Simulation summary

HfNbTi2C4 [No. 8]
functional: r2SCAN
volume: 11.0 Å³ per atom

CsCo2P2 [I4/mmm], (100) surface, 3.6 Å film
functional: LDA
remark: doubtful: it includes the strain energy of another functional's geometry
surface formation energy: 1.35 J m⁻²

RbKCdO2 [No. 107]
functional: r2SCAN
harmonic mean of the directional hole effective masses: 2.116 m_e

GaAl3P2Sb2 [No. 8]
functional: HSE06
shortest nearest-neighbor distance: 2.369 Å

Fe2Au4Pd3 [No. 12]
functional: TASK
calculated E_g: 0.00 eV

InAlP2 [No. 25], neutral phosphorus vacancy (site 5 of 6), 24-atom simulation cell
functional: HSE06
calculated largest gap near E_F: 0.982 eV
calculated HOMO-LUMO energy gap ΔE_HL: 0.000 eV
measured: Al0.5In0.5P (alloy, F-43m): smallest direct gap 2.69 eV (film, 5 K)

MgCu3Zn2, (10-10) surface slab, about 11 Å thick, with nickel in place of the outermost copper
functional: SG4
D(E) averaged from about 0.2 eV below to about 0.2 eV above E_F: 0.410 states/eV per atom

chalcopyrite silver gallium sulfide [No. 122], carbon-for-gallium substitution, on 1 of 8 sublattice sites
functional: PBEsol
substitutional energy: 5.50 eV

La2FeZnO6 [No. 148], titanium-for-lanthanum substitution, on 1 of 8 sublattice sites
functional: r2SCAN
cell length a: 5.536 Å
unit cell dimension c: 13.54 Å
average distance from the dopant site to its 9 nearest neighbors: 2.367 Å
volumetric strain based on volume per atom: 0.444 %

HfSn4S2Se8 [No. 156], phosphorus-for-sulfur substitution (site 2 of 2), 12.5% P substitution
functional: r2SCAN+D3(BJ)
net magnetic moment of the simulation cell (spin only): 1 Bohr magnetons
maximum local spin moment: 0.407 Bohr magnetons

Pb7SeTe6 [No. 139], neutral lead vacancy (site 2 of 4), 28-atom supercell, referenced to the pure elements
functional: vdW-DF2
remark: doubtful: it includes the strain energy of another functional's geometry
defect formation enthalpy ΔH_f: 1.80 eV

Rb2CrF5 [P4/mmm], neutral Cr vacancy, 32-atom cell
functional: r2SCAN+rVV10
remark: doubtful: the moment doesn't fit the electron count, so bands are partly filled on this k-mesh
net magnetic moment of the simulation cell (spin only): 1.502 Bohr magnetons
maximum local spin moment: 1.921 Bohr magnetons

Au5AgZn4 [P4/mmm]
functional: PBEsol
remark: without LO-TO splitting
highest optical phonon frequency at Γ: 170 cm-1

Al3AsSb2 (10-10) [No. 186], slab thickness = 3.7 Å
functional: HSE06
surface formation energy: 0.49 J m⁻²

LaAt3, sheet
functional: HISS
calculated largest gap near E_F: 2.910 eV
calculated HOMO-LUMO energy gap ΔE_HL: 2.910 eV

Pt2Ag3 (10-11) [No. 166], slab thickness = 7.2 Å
functional: r2SCAN
surface formation energy: 1.47 J m⁻²